DFT results

MnMgK₂F₆ (#123) by r2SCAN+U shifted to the HSE06 gap => direct absorption edge (α = 1 μm⁻¹) 6.71 eV, computed absorption threshold measured from the band-gap energy 1.07 eV, direct absorption edge (α = 10 μm⁻¹) 7.83 eV, α_direct at λ = 589 nm 0.00 per μm, theoretical maximum power conversion efficiency of a 0.5 μm thick solar cell from direct absorption 0.0 %
Y₈P₃SeS₄ (#166) by r2SCAN => absorptive part of the interband relative permittivity at 3 eV 3.5, absorptive part of the interband relative permittivity at 5 eV 6.4
Al₄ZnCa₃ (#59) by r2SCAN => R at λ = 450 nm 52 %, R at λ = 550 nm 57 %, R at λ = 633 nm 57 %, R at λ = 650 nm 57 %
AcCdIO6 (P312) by HSE06 => computed min. direct gap 3.93 eV, computed energy gap including spin-orbit interaction 3.82 eV, computed smallest direct gap including spin–orbit coupling (SOC) 3.90 eV
Pd12PtBi3 (P4/mmm) by r2SCAN => 4d-projected local density of states at the Fermi level per eV per palladium atom 0.28, 5d-projected local density of states at the Fermi level per eV per platinum atom 0.96, 6s-projected local density of states at the Fermi level per eV per bismuth atom 0.026, 6p-projected local density of states at the Fermi level per eV per bismuth atom 0.24
Lu₂Ca (#227) by r2SCAN => σ_abs/V for a small spherical nanoparticle in water at λ = 400–700 nm 29 μm²/μm³, σ_abs/V for a small spherical nanoparticle in water at λ = 700–1350 nm 7.0 μm²/μm³
AlInBa₆ (#139) by r2SCAN => shortest Ba–Al bond length 3.61 Å, shortest Ba–In bond length 3.61 Å, dNN(Ba–Ba) 3.91 Å
GaK₂As₂ (#14) by r2SCAN+rVV10 => cell volume per atom 31 Å3/atom [lab value: volume 31.43 Å³/atom (diffraction)]
HfLaF₇ (#4) by r2SCAN => electron effective mass along b 28 m_e
Ag₂AsSe₅ (#1) by r2SCAN+rVV10 => ρλ figure of merit along the worst transport axis 74.7 ×10⁻¹⁶ Ω m²
SnIn₂La₂ (#63) by r2SCAN => number of 5p electrons per indium atom in filled states 2.2, centroid of the occupied In 5p PDOS (EF = 0) -2.31 eV, number of 5s electrons per tin atom in filled states 1.3, centroid of the occupied Sn 5s PDOS (EF = 0) -7.41 eV, number of 5p electrons per tin atom in filled states 2.9, centroid of the occupied Sn 5p PDOS (EF = 0) -2.08 eV
Y10C3Bi4 (I4/mmm) by r2SCAN+rVV10 => free-carrier plasma frequency 3.24 eV, rms Fermi velocity ⟨v_F²⟩^(1/2) 4.07 ×10⁵ m/s, figure of merit ρ0λ 19.8 ×10⁻¹⁶ Ω m², lowest plasma frequency ωp 1.81 eV, largest principal value of ωp 3.76 eV, ρλ along the most favorable axis 14.8 ×10⁻¹⁶ Ω m²